Computed values

Formula & Symmetry & Case & Functional & Remark & top zone-centre optical mode [cm⁻¹] & experiment \\
\hline
TaMoCo4 & F-43m & - & MACE-MPA-0 (machine-learned potential) & without LO-TO splitting & 317 & - \\
NaLaPb2O6 & Amm2, #38 & - & SevenNet-0 (machine-learned potential) & without LO-TO splitting & 586 & - \\
3R-MoS2 & R3m & - & optB88-vdW & without LO-TO splitting & 447 & MoS2 (P63/mmc): highest zone-centre phonon = 470 cm⁻¹ (300 K, infrared reflectivity) \\
PbSrF2I2 & R-3m, #166 & - & PET-MAD-S 1.6+D3(BJ) (machine-learned potential) & without LO-TO splitting & 241 & - \\
ThGa2 & P6/mmm, #191 & (0001) in-plane biaxial strain of +0.75% & PBEsol & without LO-TO splitting & 257 & - \\
wurtzite InSb & P63mc & +1% biaxial strain in the (11-20) plane & MACE-MPA-0 (machine-learned potential) & without LO-TO splitting & 170 & unstrained InSb (zincblende, F-43m): highest zone-centre phonon = 179.6 cm⁻¹ (300 K, polarized micro-Raman) \\
TiRuIrAl & P4mm, #99 & - & PBE & without LO-TO splitting & 396 & - \\
Al3Ge2 & P4/mbm, #127 & - & MACE-MPA-0 (machine-learned potential) & without LO-TO splitting & 273 & - \\
MnCo2 & P-3m1, #164 & pressurized to 5 GPa & MEAM (force field) & without LO-TO splitting & 251 & - \\
Cd5HgS6 & P3m1, #156 & with the lattice vectors of Cd5HgSe6 & PET-OMat-S (machine-learned potential) & without LO-TO splitting & 232 & - \\
strontium titanate & P4mm, #99 & with the lattice vectors of BaTiO3 & PET-MAD-S 1.6 (machine-learned potential) & without LO-TO splitting & 565 & unstrained SrTiO3 (cubic perovskite, Pm-3m): highest zone-centre phonon = 546 cm⁻¹ (earlier experimental reports) \\
CoPd2Si6 & I4/mmm, #139 & - & PBE & without LO-TO splitting & 380 & - \\
rhombohedral Sb & R-3m & - & PBEsol & without LO-TO splitting & 140 & highest zone-centre phonon = 149.8 cm⁻¹ (A7 (Sb-I), 300 K, Raman spectroscopy) \\
silicon dicarbide & P-3m1, #164 & (0001) in-plane biaxial strain of -0.5% & non-SCC DFTB (tight binding) & without LO-TO splitting & 1168 & - \\
β-GaSe & P63/mmc & +2.4% biaxial strain in the (0001) plane, other dimensions held & PET-MAD-S 1.6+D3(BJ) (machine-learned potential) & without LO-TO splitting & 294 & unstrained GaSe (hexagonal layered (beta), P63/mmc): highest zone-centre phonon = 306.4 cm⁻¹ (single crystal, Raman scattering) \\
CoCdSb2S2 & Pm & - & LDA & without LO-TO splitting & 307 & - \\